With DFT (PBEsol), we obtain for Si substituting for P in CaCuP [P63/mmc] (1 in 8) a N(E) within ~0.4 eV of E_F of 0.156 states/eV per atom.
Experiment gives undoped PbHfO3 (perovskite, Pbam) a band gap of 3.4 eV (optical measurement). Calculations on the point defect Al_Pb (4-fold site) in orthorhombic lead hafnium oxide [Pbam] (1 out of 8) with DFT (PBE) yield a theoretical widest DOS gap near the Fermi level E_F of 2.781 eV and a theoretical energy of the lowest unoccupied state relative to the highest occupied state of 0.000 eV.
Calculations on a (0 1 0)-oriented surface of AuRbBr3 [C2/m] (7.5 Å slab) with DFT (PBE) yield an ionization potential (IP) of 6.51 eV.
With DFT (r2SCAN), we obtain for a (11-20)-oriented surface of HgK4P2 [R-3m] (8.4 Å slab) an ionization potential (IP) of 2.83 eV.
Calculations on Nb2RuTiO8 [C222] with MACE-MPA-0 (machine-learned potential) yield a cell volume per atom of 12.6 Å³ per atom.
Calculations on the point defect Si_Ga (site 3 of 4) in Ga6P5As [R3] (1 out of 12) with DFT (PBE) yield a unit cell dimension a of 6.785 angstrom, a c of 19.14 angstrom, a mean dopant-site bond length (CN = 4) of 2.299 angstrom and a volume change per atom of -0.384 %.
With PET-OMat-S (machine-learned potential), we obtain for MnNb [Cmmm] an E_form of 0.09 eV/atom.
With AM05, we obtain for a (1 0 0)-oriented surface of AlYSi [Cmcm] (4.0 Å slab) a work function φ of 3.15 eV.